DFT results

1. Sc3SiB5 (space group R32), spin-orbit: if heavy: phonons alone in r2SCAN, at 300 K ρ_ph(300 K) from r2SCAN with any SOC correction 8.80 μΩ·cm, electron MFP at 300 K (r²SCAN, incl. SOC correction if any) 13.8 nm
2. cinnabar-type HgSe (space group P3_221): PBEsol, with HSE06's band energies basal-plane hole mobility (tetragonal, trigonal or hexagonal crystal) 10 cm²/(V s)
3. WIrBe2 (space group Fm-3m): SCAN largest site-resolved magnetic moment 0.76 Bohr magnetons, saturation magnetization 0.34 T, spin polarization ratio at the Fermi energy (absolute value) 42 %, lowest energy among non-FM spin configurations, referenced to FM 47 meV per magnetic atom
4. CsSnBi (space group Pnma): an optimally tuned hybrid with spin-orbit coupling calculated band gap E_g 1.84 eV
5. D019 Ti3Al: r2SCAN average volume per atom 16.6 Å3/atom; vs experiment: volume 16.72 Å³/atom (300 K, diffraction)
6. ordered AgIn0.5Ga0.5Te2 (space group I-4), temperature: 600, bands: hse06, carriers: holes, doping: 19: AMSET without the carriers' screening of phonons (r2SCAN's bands fitted to HSE06's, with spin-orbit coupling) thermoelectric power from AMSET for 10¹⁹ holes/cm³ at 600 K 360 uV/K, maximum p-type power factor at 600 K from AMSET 17.1 μW/(cm K²), maximum p-type power factor along the best axis at 600 K from AMSET 17.4 μW/(cm K²), best-to-worst-axis S²σ ratio at 600 K from AMSET, at the hole concentration that maximises the best-axis S²σ 1.0, ZT_max (p-type, T = 600 K, κ_ph assumed) 0.64
7. NaSiB3 (space group Pnma), temperature: 300, bands: hse06, carriers: electrons, doping: 19: r2SCAN's bands fitted to HSE06's (without spin-orbit coupling) HSE06 band gap of the band structure used 0.74 eV
8. PtSnO4 (space group P2_12_12): r2SCAN elastic shear modulus 93 GPa, modulus of elasticity 241 GPa